First-principles data

bismuth oxyfluoride (BiOF) (I-4) by r2SCAN -> volumetric mass density 7.11 g cm⁻³, atomization energy per atom 3.82 eV/atom [experimental value: BiOF (zavaritskite, P4/nmm): density = 9 g/cm³ (measured specific gravity)]
CrO (P42/mmc) by r²SCAN+U (remark: not an altermagnet) -> degree of spin polarisation of a current flowing in the best direction 0.00 %, maximum altermagnetic spin splitting 0.00 eV, mean altermagnetic band splitting 0.000 eV
BiNbSbSe6 (P3m1) by r²SCAN+rVV10 -> volumetric mass density 6.46 g cm⁻³, formation energy ΔE_cp relative to the most competing phases 183 meV per atom, atomization energy per atom 3.52 eV/atom, DOS(E_F) 0.55 per eV per atom
BiSb2Se5 (C2/m) by r²SCAN+rVV10 -> volume 28 Å³/atom
Bi3HfIr4O14 (R-3m), (11-20) surface by r2SCAN -> surface energy per unit area 1.3 J/m²
SrSc2O2 (P21) by r2SCAN (remark: the magnetic order is undecided) -> maximum atomic magnetic moment μ_max 0.09 μ_B, saturation magnetisation μ_0M_s 0.01 T, magnitude of the spin polarisation P at the Fermi energy 6 %
CuAlNF (I-42d) by HSE06 -> calculated band-gap energy 2.4 eV
LaAu3O6 (Pmmn) by r2SCAN -> net magnetic moment μ 0.0 μ_B/atom
lanthanum cobaltite (LaCoO3) (P-1) by r²SCANh -> volume 11 Å³/atom [experimental value: LaCoO3 (Pm-3m): volume = 11.15 Å³/atom (diffraction)]
MnHf3N3 (P4/nmm) by r2SCAN -> compression modulus 233 GPa
Mn3Pd (P63/mmc) by LDA, by a search for non-collinear orders -> net moment μ_net with unconstrained spin directions 0.00 μB per formula unit
VRh2 (Immm), (101) surface by r2SCAN -> electron work function 4.8 eV